Computed values

| Crystal | Symmetry | System | Functional | Remark | Result | lab value |
|---|---|---|---|---|---|---|
| Sn7Ge3PbSi | P3m1, No. 156 | - | optPBE-vdW | - | D(E) averaged from about 0.4 eV below to about 0.4 eV above E_F 0.135 states/eV per atom | - |
| GaPS2TeSe | P1 | - | DFT (r2SCAN) | - | average volume per atom 27.0 Å³ per atom | - |
| PtSn | Pnma | - | hybrid DFT (HSE06) | - | formation energy per atom -0.66 eV/atom | PtSn (P63/mmc): formation enthalpy = -117 kJ/mol (give or take 0.022, at 298 K, by direct calorimetry) |
| ZrGe2 | P6222 | - | DFT-PBEsol | - | average volume per atom 17.7 Å³ per atom | ZrGe2 (Cmcm): volume = 17.78 Å³/atom (diffraction) |
| NiSn4 | I4/mmm | +2.4% biaxial strain in the (001) plane, other dimensions held | hybrid DFT (HSE06) | - | theoretical E_g 0.00 eV | - |
| Al7NP3As3 | R3m, No. 160 | - | PET-OMat-S+D3(BJ) (machine-learned potential) | without LO-TO splitting | highest-frequency Γ mode without LO–TO splitting 696 1/cm | - |
| LaCuTe2 (lanthanum copper telluride) | P-42_1m, No. 113 | - | SevenNet-l3i5 (machine-learned potential) | - | average volume per atom 32.3 Å³ per atom | - |
| HfSeH2 | Pmn2_1, No. 31 | uniaxial strain ∥ [100]: +2% | PET-OMAD-S (machine-learned potential) | - | energy difference ΔE with respect to the unstrained lattice 1.856 meV per atom; uniaxial tensile stress (negative in compression) 3.052 GPa | - |
| In3AlP3Sb | Cm, No. 8 | - | hybrid DFT (HSE06) | - | formation energy per atom -0.33 eV/atom | - |
| BaAgSb (barium silver antimonide) | P-6m2, No. 187 | - | MS-PBEl | - | D(E) averaged from about 0.2 eV below to about 0.2 eV above E_F 0.154 states/eV per atom; average v_F 2.042 10⁵ m/s | - |
| GaAlS2Se | Cm, No. 8 | (100)-plane biaxial strain: +1% | DFT (LDA) | without LO-TO splitting | highest-frequency Γ mode without LO–TO splitting 493 1/cm | - |
| Ga2AlIn2Sb5 | R3m | - | DFT (r2SCAN) | without LO-TO splitting | highest-frequency Γ mode without LO–TO splitting 318 1/cm | - |
| ordered Mg0.5Zn0.5Se | P-4m2, No. 115 | (001)-plane biaxial strain: +0.75% | DFT (r2SCAN) | - | out-of-plane strain ε_⊥ for the (001) orientation -0.907 % | - |
| Rb2AuBr | P4/mmm | - | WC | - | theoretical minimum vertical band gap 2.366 eV | - |
| YVOSe2 | C2/m, No. 12 | - | DFT-PBEsol | - | average distance from V to its 2 nearest neighbors 2.245 Å | - |
| SrAg2SnGe (strontium silver tin germanide) | Imm2, No. 44 | - | DFT-PBEsol | - | formation energy per atom -0.37 eV/atom | - |
| MoCo3Si4 (molybdenum cobalt silicide) | R3, No. 146 | - | PET-OMat-S (machine-learned potential) | - | second-order elastic constant C44 89.58 GPa; Poisson's ratio ν_H in the Hill approximation 0.296; longitudinal wave velocity of the polycrystalline aggregate 6.736 km s⁻¹; aggregate shear-wave velocity V_S 3.626 km s⁻¹; Debye temperature from elastic constants 525.1 K | - |
| CsBrF2 | Pnnm, No. 58 | pressure: 4 GPa | DFT-PBEsol | - | one-third of the trace of the high-frequency dielectric tensor 2.877; directionally averaged long-wavelength refractive index 1.696 | - |
| RbScTe2 (rubidium scandium telluride) | P6_3/mmc, No. 194 | - | HSEsol | - | average volume per atom 32.9 Å³ per atom | - |
| Cr2Ni | Fd-3m | - | DFT (r2SCAN) | - | lowest ω_opt(Γ) (< 0 if imaginary) 144.7 1/cm | - |
| Cu2Al2Te3Se | C2, No. 5 | - | HISS | - | average volume per atom 25.9 Å³ per atom | - |
| L12 CoPt3 | - | +3% biaxial (001) strain at constant perpendicular cell length | r2SCAN+SOC | doubtful: the run may have ended in a false, metastable or unconverged electronic or spin state | net magnetization 0.82 μB/atom | unstrained Co0.25Pt0.75 (Pm-3m): saturation moment per atom = 0.61 μB |
| Ti2N2O | I4/mmm, No. 139 | at the lattice parameters of Zr2N2O | hybrid DFT (HSE06) | - | theoretical minimum vertical band gap 2.165 eV | - |
| BaSrTiS4 | P21/m | - | DFT (r2SCAN) | - | average volume per atom 27.4 Å³ per atom | - |
| Ni5SiAs | P4/mmm, No. 123 | - | BEEF-vdW | - | average volume per atom 12.1 Å³ per atom | - |
| Ta2TiMoP4 (tantalum titanium molybdenum phosphide) | P3m1, No. 156 | - | PET-MAD-S 1.6 (machine-learned potential) | without LO-TO splitting | highest-frequency Γ mode without LO–TO splitting 409 1/cm | - |
| HfMoB2 | Amm2 | - | DFT-PBEsol | - | D(E) averaged from about 0.2 eV below to about 0.2 eV above E_F 0.160 states/eV per atom; average v_F 4.217 10⁵ m/s; modulus of rigidity (Hill average) 199.5 GPa; Young's modulus (Voigt–Reuss–Hill average) 476.9 GPa; unscreened plasma energy averaged over polarisation directions 2.764 eV; product of resistivity and electron mean free path, averaged over directions 34.12 10⁻¹⁶ Ω m² | - |
| intermetallic AgCuGa | P-6m2, No. 187 | - | hybrid DFT (HSE06) | - | theoretical E_g 0.00 eV | - |
| LaSn2Sb (lanthanum tin antimonide) | P4/mmm, No. 123 | - | HSE12s | without LO-TO splitting | highest-frequency Γ mode without LO–TO splitting 141 1/cm | - |
| MgCdSeS | I4_1md, No. 109 | - | hybrid DFT (HSE06) | - | D_calc 5.036 g/cm^3; average nearest-neighbor distance ⟨d_NN⟩ 2.650 Å; unit-cell edge length a 5.461 Å; length of lattice vector c 10.96 Å; average distance from S to its 6 nearest neighbors 2.703 Å; average distance from Se to its 6 nearest neighbors 2.768 Å | - |
| intermetallic TiTaCu | P4/nmm, No. 129 | - | DFT-PBEsol | - | lowest ω_opt(Γ) (< 0 if imaginary) 100.3 1/cm | - |
| KGaSnS4 (potassium gallium tin sulfide) | I-4, No. 82 | - | TM | - | theoretical E_g 2.69 eV | KGaSnS4 (cubic, Pa-3): band gap = 2.1 eV |